First-principles data

Calculations on Cs3AuO (Pm-3m) with DFT (r2SCAN) yield a density of 5.23 g/cm³, an energy above competing phases of 81 meV/atom and a cohesive energy of 2.43 eV/atom. Calculations on Li(NH3)Br (P21) with optB86b-vdW yield a magnetic moment of 0.0 μB per atom. Calculations on K2MoBr5 (P4/mmm) with r2SCAN+rVV10 yield a volume of 34 Å³ per atom. With DFT (r2SCAN), we obtain for GdBeSi (P-6m2) a formation energy of -0.7 eV per atom. Calculations on Gd2MgGeO6 (P21/c) with DFT (r2SCAN) yield a density of 7.53 g/cm³, an energy above competing phases of -14 meV/atom and a cohesive energy of 6.15 eV/atom. Calculations on Al(CO3)(OH) (Cc) with hybrid DFT (HSE06) yield a computed band gap of 7.3 eV. Calculations on CsNa2Zn3Sb3 (P-62m) with HSEsol yield a computed band gap of 1.1 eV. Calculations on NaAlS2 (I-42d) with r2SCAN+rVV10 yield a bulk modulus of 40 GPa. Calculations on Na2ZnS2 (Ibam) with evGW0 from r2SCAN yield a least direct gap by evGW0 of 4.67 eV. With DFT (r2SCAN), we obtain for AcRh2P2 (I4/mmm) a density of 8.73 g/cm³, a cohesive energy of 5.38 eV/atom and a states at Fermi level of 0.66 per eV per atom. Calculations on Mn2IrPt (P4/mmm) with DFT (r2SCAN) yield a density of 14.58 g/cm³, a cohesive energy of 5.40 eV/atom and a states at Fermi level of 0.725 per eV per atom. With DFT (PBE), we obtain for Cr3Be (Pm-3n) a density of 6.43 g/cm³, a cohesive energy of 4.05 eV/atom and a states at Fermi level of 0.61 per eV per atom. Calculations on V2FeBe3 (P63/mmc) (spin-paired calculation) with DFT (r2SCAN) yield a shear modulus of 116 GPa and a Young's modulus of 288 GPa. With r2SCAN+rVV10, we obtain for W2Te3S (R3m) a formation energy of -0.3 eV per atom. With r2SCAN+rVV10, we obtain for K2CoO3 (Cm) a computed band gap of 1.3 eV. Measurements on Li2CrCl4 (C2/c) find a volume of 20.39 Å³/atom (diffraction). With r2SCAN+U, we obtain for Li2CrCl4 (Cmmm) a volume of 20 Å³ per atom. Calculations on ScNbS2Br5 (C2/m) with r2SCAN+D4 yield a magnetic moment of 0.0 μB per atom. With DFT (r2SCAN), we obtain for ScCr(BO3)2 (R-3) a volume of 9 Å³ per atom. As measured, La2O3 (hexagonal, P-3m1) has a formation enthalpy of -3.717 eV/atom (298 K). With DFT (r2SCAN), we obtain for La2O3 (R-3m) a formation energy of -3.5 eV per atom. With DFT (r2SCAN), we obtain for Li2Mn5Ga3Al2 (P4/mmm) a density of 5.33 g/cm³, an energy above competing phases of 55 meV/atom, a cohesive energy of 3.14 eV/atom and a states at Fermi level of 0.30 per eV per atom. With r2SCAN+rVV10, we obtain for beta-P4S5 a mass that the first step takes up as O2 of 16.1 %. Calculations on HgCr2O4 (Fd-3m) with hybrid DFT (HSE06) yield a computed band gap of 2.4 eV. When NiSeO4 (Cmcm) is measured, the volume is 11.58 Å³/atom (diffraction). With r2SCAN+U, we obtain for NiSeO4 (Cmcm) a volume of 12 Å³ per atom. With hybrid DFT (HSE06), we obtain for orthorhombic TmFeO3 a formation energy of -2.8 eV per atom.